DFT-LDA run on SrSnO2 (P21/m) finished: atomic volume = 18.6 Å³/atom
DFT (PBE) run on 2H-SiC (P63mc), at 15 GPa finished: atomic volume = 9.9 Å³/atom; vs observed: SiC (P63mc) at ambient pressure: volume = 10.34 Å³/atom (diffraction)
PET-OMAD-S (machine-learned potential) run on half-Heusler NbCoSb (F-43m), (001)-plane biaxial strain: +0.8% finished: atomic volume = 17.3 Å³/atom
GW (G0W0 from PBE) run on rock-salt calcium monoselenide, [001]–[110] shear strain: +3.38% finished: calculated E_g = 3.49 eV; vs observed: unstrained CaSe (NaCl structure, Fm-3m): band gap = 3.85 eV (2 K, indirect, X-Gamma)
DFT (PBEsol) run on Ge3Si3N8 (Pm), (100)-plane biaxial strain: -0.5% finished: lattice parameter a = 7.829 angstrom, unit cell dimension b = 2.978 angstrom, unit-cell parameter c = 7.805 angstrom, ρ_calc = 4.343 g/cc, average nearest-neighbor distance = 1.759 angstrom, distance from nitrogen to the closest atom in its first coordination shell = 1.725 angstrom
PBE0@PBE run on AlGa2P3 (I-4m2) finished: calculated E_g = 2.88 eV
SCAN run on ZrSiC2 (P6_3mc) finished: E_form = -0.08 eV per atom
HSE03 run on LiHV2O6 (R3) finished: calculated E_g^dir = 3.514 eV
non-SCC DFTB (tight binding) run on SiO2 (silicon(IV) oxide) (Imma) (remark: without LO-TO splitting) finished: highest phonon wavenumber at q = 0 (without LO–TO splitting) = 1254 cm⁻¹; vs observed: SiO2 (rutile (stishovite), P42/mnm): highest zone-centre phonon = 967 cm⁻¹ (Raman scattering)
MACE-MPA-0 (machine-learned potential) run on ZrNb5 (P2/m), +1.5% uniaxial strain along [010] finished: strain energy = 0.565 meV per atom, uniaxial tensile stress (negative in compression) = 0.601 GPa
r2SCAN meta-GGA run on PbNiBO4 (Ccc2) finished: largest atomic spin magnetic moment = 1.820 μ_B
r2SCAN meta-GGA run on Sb4P3I3 (Pm), at 3 GPa finished: calculated E_g = 0.00 eV
r2SCAN+rVV10 run on AgSbPCl (Amm2) finished: calculated E_g = 0.00 eV
HSE06@PBE run on Ga2AlSb3 (P3m1) finished: calculated E_g^dir = 1.067 eV
vdW-DF-C09 run on LiBiWO6 (Imma) finished: reciprocal of the direction-averaged inverse hole effective mass = 4.029 mₑ
SevenNet-0 (machine-learned potential) run on CsAs4F13 (I-4) finished: E_form = -2.22 eV per atom
SevenNet-0 (machine-learned potential) run on Pb2ZrTiO6 (Pmm2) finished: atomic volume = 14.1 Å³/atom
DFT (PBEsol) run on rhombohedral barium metatitanate finished: lattice parameter a = 5.658 angstrom, unit-cell parameter c = 6.956 angstrom, ρ_calc = 6.025 g/cc, average nearest-neighbor distance = 2.061 angstrom, shortest distance between titanium and a neighbouring atom = 1.883 angstrom; vs observed: a = 5.655, c = 6.955 Å (diffraction); BaTiO3 (P4mm): density = 6.02 g/cm³ (300 K)
r2SCAN meta-GGA run on Ta6GeSi (Pm-3), +2% biaxial strain parallel to (001), zero out-of-plane strain finished: average nearest-neighbor distance = 2.653 angstrom, distance from germanium to the closest atom in its first coordination shell = 2.887 angstrom, longest Ge–neighbour distance in the first coordination sphere = 2.924 angstrom
DFT (PBEsol) run on CdZnTe2 (R3m) finished: atomic volume = 30.7 Å³/atom
PET-OMat-S (machine-learned potential) run on Pb3SnRu2O9 (P4/mmm) finished: atomic volume = 13.2 Å³/atom
DFT (PBEsol) run on Au2P3 (C2/m) finished: atomic volume = 18.6 Å³/atom; vs observed: volume = 18.77 Å³/atom (diffraction)
PET-OMAD-S (machine-learned potential) run on Be5Zn (P6/mmm) finished: E_form = 0.10 eV per atom
r2SCAN meta-GGA run on Hf2RuNiSi2 (R-3m) (remark: doubtful: it includes the strain energy of another functional's geometry) finished: E_form = -0.37 eV per atom
revPBE run on NbWS2Se2, sheet finished: density of states within about 0.2 eV of the Fermi energy = 0.503 states/eV per atom
DFT (PBE) run on CaOs4Sb12 skutterudite finished: atomic volume = 24.7 Å³/atom
DFT (PBE) run on CoCuAl2 (P4/mmm), +3% uniaxial deformation along [001] finished: lattice parameter a = 2.852 angstrom, unit-cell parameter c = 6.189 angstrom, ρ_calc = 5.819 g/cc, average nearest-neighbor distance = 2.508 angstrom, distance from aluminum to the closest atom in its first coordination shell = 2.473 angstrom, longest Al–neighbour distance in the first coordination sphere = 3.326 angstrom
LAK run on Si3C2 (Imm2) finished: density of states within about 0.2 eV of the Fermi energy = 0.128 states/eV per atom
DFT (PBE) run on ZrCrN2 (P-6m2) (remark: not the ground state) finished: magnetic moment per atom = 0.73 Bohr magnetons per atom
DFT (PBE) run on ZnHgTe2 (R3m), (0001)-plane biaxial strain: +2% finished: lowest q = 0 optical phonon frequency ν_opt (minus sign if imaginary) = 28.27 cm⁻¹
DFT (PBEsol) run on rutile tantalum(IV) oxide (P4_2/mnm), at 3 GPa finished: lattice parameter a = 4.938 angstrom, unit-cell parameter c = 2.843 angstrom, ρ_calc = 10.20 g/cc, average nearest-neighbor distance = 2.000 angstrom, distance from tantalum to the closest atom in its first coordination shell = 2.000 angstrom, longest Ta–neighbour distance in the first coordination sphere = 2.061 angstrom; vs observed: TaO2 (tetragonal, P42/mnm) at ambient pressure: a = 4.709, c = 3.065 Å, density = 10 g/cm³ (298 K)
DFT (PBE) run on WMoTe4 (C2/m), +0.8% uniaxial deformation along [001] finished: calculated E_g = 0.91 eV